Calculated properties

Task: estimate the r2SCAN result for Na5NiO4 (Pmn21, no. 31).
Answer: maximum site-projected spin moment 1.870 μB

Task: estimate the PET-MAD-S 1.6 (machine-learned potential) result for Ni2GaAl (P4/mmm, no. 123).
Answer: average volume per atom 11.8 Å³ per atom

Q: What does rVV10 give for TiSnS4 (P2/m)?
A: The lowest Γ-point phonon frequency excluding acoustic modes (imaginary reported as negative) is -107.6 cm⁻¹.

Q: What does PET-MAD-S 1.6 (machine-learned potential) give for PbSb2P2I2 (R3m, no. 160)?
A: The average volume per atom is 29.3 Å³ per atom.

Q: What does r2SCAN give for PdAuSn6Bi2 (P2, no. 3)?
A: The average volume per atom is 25.9 Å³ per atom.

Q: What does PBE+D3 give for InGa3As2Sb2 (Cmm2, no. 35)?
A: The average volume per atom is 28.0 Å³ per atom.

Q: What does PBE give for MgLa2TiO6 (R-3, no. 148)?
A: The total (electronic + ionic) dielectric constant is 78.0.
Experiment gives MgLa2TiO6 (P21/c) a static permittivity of 27.6 (powder, microwave resonator).

Q: What does LDA+SOC give for GaInN2 (P4/mmm, no. 123) (in the ScInN2 lattice)?
A: The total density of states (TDOS) at EF is 0.201 states/eV per atom and the Fermi-surface average of vF is 2.849 10⁵ m/s.